Formula, Space group, Case, Theory, Remark, Mean atomic volume [Å3/atom], expt.
Al3BN3P, "P3m1, trigonal", -, DFT (LDA), -, 10.7, -
Cd5HgS4Te2, P1, -, DFT (PBEsol), -, 27.6, -
high-temperature hexagonal barium aluminum oxide, -, uniaxial strain ε = -1.5% along [1-100], r2SCAN+rVV10, -, 14.6, unstrained BaAl2O4 (P6322): volume = 14.82 Å³/atom (diffraction)
AcAg2BS4, "I222, orthorhombic", -, hybrid DFT (HSE06), doubtful, 20.1, -
HfPtAuCu, "I-4m2, tetragonal", -, DFT (PBEsol), -, 15.7, -
Hf2Au2InGa, P-4m2, -, MACE-MPA-0 (machine-learned potential), -, 21.7, -
K2MgGeCl6, "R-3, rhombohedral", -, MS-B86bl, -, 27.6, -
CaPd2PSb, I4mm, -, DFT (r2SCAN), -, 19.6, -
LaZrBi, "P4/nmm, tetragonal", -, hybrid DFT (HSE06), -, 29.2, -
CdZnSSe, R3m, -4.5% uniaxial strain along [0001], Stillinger-Weber (force field), -, 23.1, -
LiCa2NTe, "P4/mmm, tetragonal", -, PBEsol+D3, -, 19.5, -
Pt2Au, "P-3m1, trigonal", -, r2SCAN+SOC, -, 15.9, -
SnSb2Te4, "R-3m, rhombohedral", ε_biax = +2.4% in the (0001) plane, r2SCAN+rVV10, -, 33.3, unstrained SnSb2Te4 (R-3m): volume = 31.94 Å³/atom (diffraction)
rock-salt ZrN, Fm-3m, -, DFT (LDA), -, 11.6, volume = 11.99 Å³/atom (diffraction)
InGaAlBAs4, "I-4, tetragonal", -, GFN1-xTB (tight binding), -, 20.4, -
Pb4SSe2Te, "R3m, rhombohedral", at a pressure of 1.5 GPa, hybrid DFT (HSE06), -, 29.0, -
HfTeSe, C2/m, -, r2SCAN+D3(BJ), -, 28.3, -
Tl2ZrF6, "P-3m1, trigonal", ε_biax = +2% in the (0001) plane, DFT (PBEsol), -, 17.6, -
ZrTiW4, F-43m, -, DFT (PBEsol), -, 17.5, -
Ag4Ge2S4TeSe, "Cm, monoclinic", -, DFT (PBEsol), -, 23.5, -
NbTi3Si2Ge2, "Pm, monoclinic", -, DFT (r2SCAN), -, 15.5, -
AgScSnO4, I-4, -, WC, -, 17.7, -
Sc2SbS, R3m, -, DFT (r2SCAN), -, 21.9, -
Zr2PdAl3, R-3m, +1.5% uniaxial strain along [1-100], DFT (r2SCAN), -, 17.5, -